Simulation summary

r2SCAN+rVV10 gives H2KN3O9 (No. 1) a bulk modulus of 13 GPa.
DFT (r2SCAN) gives Ru15TeTi16 (No. 225) a shear modulus of 98 GPa and a Young's modulus of 255 GPa.
DFT (r2SCAN) gives AgHgO4V (No. 74) a volume of 14.4 Å³/atom. In experiments on AgHgO4V (C2), the volume is 14.04 Å³/atom (293 K, diffraction).
DFT (r2SCAN) gives LuO3Ti perovskite a largest atomic moment of 0.66 μB, a magnetisation of 0.21 T and a lead of parallel spins over the best other order of 9 meV per magnetic atom.
DFT (r2SCAN) gives C2SnTaY2 (No. 194) a density of 7.95 g/cm³, a cohesive energy of 6.47 eV/atom and a states at Fermi level of 0.198 per eV per atom.
r2SCAN+U+rVV10 gives wolframite-type MoNiO4 (No. 13) a formation energy of -1.74 eV/atom. As measured, MoNiO4 (C2/m) has a formation enthalpy of -251.3 kcal/mol (298 K).
DFT (r2SCAN) gives the (111) facet of AgAu13Cu8Pd2 (No. 35) a surface energy of 1.19 J/m2.
r2SCAN+rVV10 predicts that Cd2F2O (No. 73) has a bulk modulus of 104 GPa.